Calculated properties

| compound | space group | system | functional | remark | result | measured |
|---|---|---|---|---|---|---|
| monoclinic mercury zinc telluride Hg2ZnTe3 | C2 | -0.5% uniaxial strain along [100] | r2SCAN+SOC | - | mean atomic volume 30.8 Å^3/atom | - |
| half-Heusler YNiBi | - | - | PBEsol | - | lattice parameter a 6.390 Å; theoretical density 9.078 g/cm3; mean nearest-neighbour (NN) spacing 2.767 Å; shortest Y–X distance (X in the first shell) 2.767 Å; maximum distance from Y to its first-shell neighbors 2.767 Å | a = 6.412 Å (polycrystal) |
| Chevrel-phase Mo6TlS8 | - | - | vdW-DF-cx | - | DOS within ~0.4 eV of EF 0.567 states/eV per atom | - |
| monoclinic SnSiO4 | Cc | - | PBE | - | conduction-band effective mass 0.75 m_0 | - |
| Bi2Mn2O3Se2 | I4/mmm | +3% uniaxial strain along [100] | r2SCAN+rVV10 | not the ground state | DOS within ~0.2 eV of EF 0.079 states/eV per atom; spin polarization P close to the Fermi level 45.60 %; highest spin magnetic moment among all atomic sites 4.385 Bohr magnetons | - |
| indium gallium selenide InGaSe3 | - | 2D sheet, -2% uniaxial strain in its plane, at right angles to a shortest lattice vector | PBE | doubtful | conduction band minimum below the vacuum level 5.71 eV | - |
| D022 Ni3Cr | - | - | revPBE | not the ground state | DOS within ~0.2 eV of EF 0.948 states/eV per atom; average electron speed at the Fermi level 2.494 10⁵ m/s; spin polarization P close to the Fermi level 43.38 %; highest spin magnetic moment among all atomic sites 1.443 Bohr magnetons | - |
| tetragonal intermetallic Fe2CoNi | P4/mmm | - | r2SCAN | - | net spin moment 2.17 μ_B/atom | - |
| trigonal W3TiS6Se2 | P3m1 | - | r2SCAN | doubtful: it includes the strain energy of another functional's geometry | ΔEf -0.91 eV/atom | - |
| tetragonal Hf4CN2 | I4/mmm | - | WC | - | DOS within ~0.2 eV of EF 0.467 states/eV per atom | - |
| orthorhombic intermetallic HfTiNi2Sn2 | Pmn2_1 | +4.5% biaxial strain in the (100) plane | PET-MAD-S 1.6 (machine-learned potential) | - | lowest optical phonon frequency at Γ (imaginary shown as negative) 70.44 cm^-1 | - |
| tetragonal sodium copper oxide Na3CuO3 | P4_2/mnm | -0.75% biaxial strain in the (110) plane | PBEsol | doubtful | conduction-band effective mass 2.77 m_0 | - |
| CsCl-type TaW | - | - | PBE | - | theoretical density 17.76 g/cm3; mean nearest-neighbour (NN) spacing 2.809 Å; lattice parameter a 3.243 Å; smallest separation between any tungsten atom and another atom 2.809 Å | - |
| Sn2GeSi | P-4m2 | +1% biaxial strain in the (001) plane, other dimensions held | PBEsol | - | lowest optical phonon frequency at Γ (imaginary shown as negative) 57.37 cm^-1 | - |
| H2HfTeO6 | R-3 | - | HSE06@PBE | - | calculated smallest valence-to-conduction band gap at the same k-point 4.275 eV | - |
| RuSi2 | Fm-3m | - | optB88-vdW | - | mean atomic volume 15.6 Å^3/atom | - |
| cubic SrCaHfTiO6 | F-43m | - | PBEsol | doubtful: it includes the strain energy of another functional's geometry | ΔEf -3.31 eV/atom | - |
| rhombohedral SnSi6C7 | R3m | +4.5% shear strain between [0001] and [1-100] | PBE | - | strain energy 9.589 meV atom⁻¹; σ_shear 6.067 GPa | - |
| orthorhombic SiSn | Pmm2 | - | PBEsol | - | elastic-constant Debye temperature TD 285.1 K | - |
| tetragonal LiCu4PAs2 | P4/mmm | - | PET-OMAD-S (machine-learned potential) | - | G_Hill 14.05 GPa; Hill Young's modulus EH 38.78 GPa; elastic stiffness constant C11 75.22 GPa; elastic stiffness constant C12 33.79 GPa; elastic stiffness constant C13 40.15 GPa; elastic stiffness constant C33 122.0 GPa | - |
| monoclinic magnesium zinc sulfide Mg5ZnS6 | C2/m | +1% uniaxial strain along [100] | PBEsol | - | reciprocal of the direction-averaged inverse hole effective mass 0.712 m_0; strain energy 0.664 meV atom⁻¹; stress along the uniaxial loading direction (positive for tension) 1.310 GPa | - |
| tetragonal barium lead ruthenium oxide BaPbRu2O6 | P4_2/mcm | - | PBE | - | mean atomic volume 13.0 Å^3/atom | - |
| cubic lead titanium oxide | Pm-3m | started as Pmmm | PBE | - | ΔEf -2.25 eV/atom | PbTiO3 (P4mm): formation enthalpy -1191 kJ/mol (single crystal, 298 K, Knudsen effusion mass spectrometry with DSC heat capacities) |
| hexagonal sodium niobium sulfide NaNbS2 | P6_3/mmc | - | revPBE | - | lowest optical phonon frequency at Γ (imaginary shown as negative) 50.75 cm^-1 | - |
| orthorhombic intermetallic PdAuSn8 | C222 | at 4 GPa | r2SCAN | doubtful | DOS at the Fermi level 0.389 states/eV per atom | - |
| trigonal lanthanum yttrium lutetium oxide La2YLuO6 | P3m1 | - | SevenNet-l3i5 (machine-learned potential) | - | lowest optical phonon frequency at Γ (imaginary shown as negative) 53.36 cm^-1 | - |
| tetragonal HfZrO4 (hafnium zirconate) | P4/nbm | on the lattice of HfTiO4 | r2SCAN | doubtful | reciprocal of the direction-averaged inverse hole effective mass 1.235 m_0 | - |
| rhombohedral zinc indium aluminum oxide Zn3InAlO6 | R3m | -1% uniaxial strain along [0001] | PBEsol | without LO-TO splitting | top zone-centre optical mode 685 cm^-1 | - |
| monoclinic indium gallium nitride InGa5N6 | Cm | +1% uniaxial strain along [100] | GLLB-SC | - | calculated VBM–CBM gap 2.29 eV | - |
| Li2BiNbO6 | P4/m | at 8 GPa | PBE | - | calculated VBM–CBM gap 0.31 eV | - |
| trigonal PtSeTe | P3m1 | -2.4% biaxial strain in the (10-10) plane | rev-vdW-DF2 | - | lattice constant c 4.924 Å; theoretical density 10.14 g/cm3; mean nearest-neighbour (NN) spacing 2.608 Å; shortest Se–X distance (X in the first shell) 2.585 Å; maximum distance from Se to its first-shell neighbors 2.615 Å; lattice strain Δd/d0 of the (10-10) planes 1.797 % | - |
| TaNbIr2 | P4/mmm | +1.6% biaxial strain in the (001) plane | MACE-MPA-0 (machine-learned potential) | without LO-TO splitting | top zone-centre optical mode 190 cm^-1 | - |